DFT results

crystal  space group  theory  computed E$_{g}$ [eV]  expt.
IrSeI  Pnma, #62  rev-vdW-DF2  0.0  -
Al$_{3}$Os  P6$_{3}$/mmc, #194  DFT (r2SCAN)  0.0  -
Hg$_{2}$BaO$_{2}$Cl$_{2}$  Cmmm, #65  hybrid DFT (HSE06)  3.3  -
VCrF$_{6}$  R-3, #148  r2SCAN+U  1.8  -
K2PtCl6-type HfRb$_{2}$Cl$_{6}$  -  hybrid DFT (HSE06)  5.5  -
WRb$_{2}$O$_{4}$  C2/m, #12  hybrid DFT (HSE06)  6.2  -
Bi2Te3  P-3m1  r2SCAN+rVV10  0.7  Bi2Te3 (rhombohedral tetradymite, R-3m): band gap 0.13 eV (earlier experiments)
Zr$_{2}$CI$_{2}$  P-3m1, #164  hybrid DFT (HSE06)  0.0  -
AlOCl  I4/m, #87  hybrid DFT (HSE06)  6.0  -
W$_{3}$Ta$_{3}$Ge$_{2}$  R32, #155  DFT (r2SCAN)  0.0  -
MnLi$_{2}$O$_{2}$  I2$_{1}$2$_{1}$2$_{1}$, #24  hybrid DFT (HSE06)  3.5  -
beta-Li2TiO3  C2/c  DD-r2SCANH  5.6  -